{"formula": "Ga₃Al₃N₅As", "sg": "Cm", "case": "biaxially strained by +2% in the (010) plane", "xc": "PET-OMat-S (machine-learned potential)", "mean atomic volume [Å^3/atom]": 13.1}
{"formula": "tellurium", "sg": "Pm3̄m", "case": "biaxially strained by -0.75% in the (110) plane", "expt.": "unstrained Te (P3121): volume 33.94 Å³/atom (diffraction)", "xc": "DFT (PBE)", "mean atomic volume [Å^3/atom]": 32.5}
{"formula": "LuGa2AlO6", "sg": "R3", "xc": "MACE-MPA-0 (machine-learned potential)", "shear modulus (VRH average) [GPa]": 79.69, "Young's modulus E in the Hill approximation [GPa]": 207.9, "C11 [GPa]": 322.8, "C12 [GPa]": 153.8, "C13 [GPa]": 99.42, "C33 [GPa]": 266.5}
{"formula": "Ni₄GeSn", "sg": "P6̄m2", "case": "under an applied pressure of 5 GPa", "xc": "DFT (r2SCAN)", "a-axis lattice constant [Å]": 4.094, "c-axis length [Å]": 5.080, "calculated density [g/cc]": 9.596, "average nearest-neighbour interatomic distance [Å]": 2.399, "minimum first-shell distance around Ni [Å]": 2.364, "maximum distance from Ni to its first-shell neighbors [Å]": 2.700}
{"formula": "InGa2AlO6", "sg": "Cm", "case": "-0.8% biaxial strain in the (001) plane", "xc": "DFT (PBEsol)", "maximum distance from Al to its first-shell neighbors [Å]": 1.802, "out-of-plane strain normal to (001) [%]": 0.512}
{"formula": "columbium", "expt.": "bulk modulus 174.9 GPa (polycrystal, ultrasonic interferometry)", "xc": "revPBE", "bulk modulus B [GPa]": 167}
{"formula": "MoSSe", "sg": "P6̄m2", "case": "(0001)-plane biaxial strain: +3%, cell clamped out of plane", "xc": "PBE+D3(BJ)", "average nearest-neighbour interatomic distance [Å]": 2.487, "minimum first-shell distance around Se [Å]": 2.535, "maximum distance from Se to its first-shell neighbors [Å]": 2.535}
{"formula": "Sc₂Al₂As₃N", "sg": "I4/mmm", "xc": "DFT (PBEsol)", "formation enthalpy [eV atom⁻¹]": -0.85}
{"formula": "magnesium metagermanate", "sg": "I4/mcm", "case": "under an applied pressure of 5 GPa", "expt.": "MgGeO3 (ilmenite, R-3) at ambient pressure: density 4.97 g/cm³", "xc": "DFT (PBE)", "a-axis lattice constant [Å]": 5.130, "c-axis length [Å]": 7.345, "calculated density [g/cc]": 4.980, "average nearest-neighbour interatomic distance [Å]": 1.939, "minimum first-shell distance around Mg [Å]": 2.217, "maximum distance from Mg to its first-shell neighbors [Å]": 2.217}
{"formula": "Y₃Al₂", "sg": "P4₂/mnm", "case": "+2.4% strain applied along the [001] axis", "xc": "DFT (LDA)", "D(E) averaged from about 0.4 eV below to about 0.4 eV above E_F [states/eV per atom]": 1.159, "strain energy [meV atom⁻¹]": 3.207, "longitudinal stress in uniaxial tension (+) or compression (−) [GPa]": 1.768}
{"formula": "lithium rubidium sulphate", "sg": "P6₃", "xc": "DFT (r2SCAN)", "remark": "doubtful: it includes the strain energy of another functional's geometry", "formation enthalpy [eV atom⁻¹]": -2.10}
{"formula": "CaZnO₂", "sg": "P3m1", "xc": "HSE06@PBE", "calculated electronic band gap [eV]": 3.12}